Simulation summary

Task: estimate the r²SCAN-L result for Al₂In₂N₃Sb (Pm) (+3% (100) biaxial strain).
Answer: calculated energy gap 0.00 eV

Task: estimate the LAK result for Cr2W (Fmmm).
Answer: calculated energy gap 0.00 eV

Q: What does r2SCAN meta-GGA give for KRb₄H₅ (R3̄m) (-2% (0001) biaxial strain)?
A: The atomic volume is 25.4 Å^3/atom.

In the lab, Ag2CO3 (P21/m) shows a band gap of 2.36 eV (monoclinic, powder, UV-vis diffuse reflectance).
Q: What does HSEsol give for Ag2CO3 (P21/m)?
A: The calculated energy gap is 1.95 eV.